Task: estimate the r²SCAN result for PuTcB2 (Pnma).
Answer: DOS at E<sub>F</sub> with SOC 0.43 per eV per atom

Q: What does r²SCAN+U shifted to the HSE06 gap give for CeTlBr<sub>4</sub> (C2/c)?
A: The index of refraction at 589 nm for light polarized 56° from the c-axis is 1.81, the index of refraction along b at a wavelength of 589 nm is 1.82 and the 589 nm refractive index along an indicatrix axis inclined at 18° to a is 1.85.

Task: estimate the r²SCAN+rVV10 result for BiAu<sub>2</sub>Na<sub>4</sub>Sb (Amm2).
Answer: electron effective mass 0.24 m_0

Task: estimate the r²SCAN result for Pd<sub>2</sub>SrSi<sub>2</sub> (P4/nmm).
Answer: interband contribution to ε<sub>2</sub> at 3 eV 3.7 and interband contribution to ε<sub>2</sub> at 5 eV 5.8

Q: What does r²SCAN+U give for Sr<sub>2</sub>NiCmO<sub>6</sub> (Fm-3m)?
A: The distance to the convex hull is 47 meV atom⁻¹, the calculated density is 7.29 g/cm^3, the total magnetization is 6 μB per formula unit and the heat of formation with spin-orbit effects included is -2.514 eV atom⁻¹.

Task: estimate the r²SCAN result for PdLi<sub>2</sub>O<sub>2</sub> (Immm).
Answer: shear modulus of elasticity 48.6 GPa, modulus of elasticity 126 GPa, Poisson's ratio 0.29, calculated density 4.91 g/cm^3, bulk modulus B 98.0 GPa and Ranganathan–Ostoja-Starzewski anisotropy index 1.8
Experiment gives PdLi2O2 (Immm) a density of 4.85 g/cm³ (Li2CuO2 type, single crystal, X-ray density, single-crystal X-ray diffraction).

Task: estimate the r²SCAN result for NaLiSn2S4 (Fmm2).
Answer: zz component of the Na electric-field-gradient tensor in its principal axis system -0.86 ×10²¹ V/m², Na quadrupolar asymmetry parameter η<sub>Q</sub> 0.27, magnitude of the Na quadrupole coupling constant 2.17 MHz, highest Na NQR frequency 1.10 MHz, zz component of the Li electric-field-gradient tensor in its principal axis system 0.03 ×10²¹ V/m² and zz component of the Sn electric-field-gradient tensor in its principal axis system -3.22 ×10²¹ V/m²

Task: estimate the r²SCAN+U result for FeAl2O4 (I41/amd).
Answer: atomic volume 10 Å3/atom
In the lab, FeAl2O4 (Fd-3m) shows a volume of 9.69 Å³/atom (diffraction).